MnGeN2 (Pna21): theory against experiment

### Band gap
| source | value | notes |
|---|---|---|
| measured | 2.5 eV | powder, diffuse reflectance |
| HSE | 2.81 eV | calculated |
| r²SCAN+rVV10 | 1.61 eV | calculated |
| r²SCAN | 1.63 eV | calculated |
| r²SCANh | 2.58 eV | calculated |
| GGA-PBEsol | 0.93 eV | calculated |

### Density
| source | value | notes |
|---|---|---|
| measured | 5.388 g/cm³ | MgGeN2 type, orthorhombic, calculated from unit cell |
| measured | 5.15 g/cm³ | MgGeN2 type, orthorhombic, hydrostatic displacement in CCl4 |
| r²SCAN | 5.46 g/cm³ | calculated |
| HSE | 5.41 g/cm³ | calculated |
| r²SCANh | 5.45 g/cm³ | calculated |
| derived from the RPA on the volume (on r²SCAN's orbitals) | 5.37 g/cm³ | calculated |
| r²SCAN+rVV10 | 5.5 g/cm³ | calculated |
| GGA-PBEsol | 5.63 g/cm³ | calculated |

### Néel temperature
| source | value | notes |
|---|---|---|
| measured | 175 °C, or 448 K | approximate |
| r²SCAN | 483 K | calculated |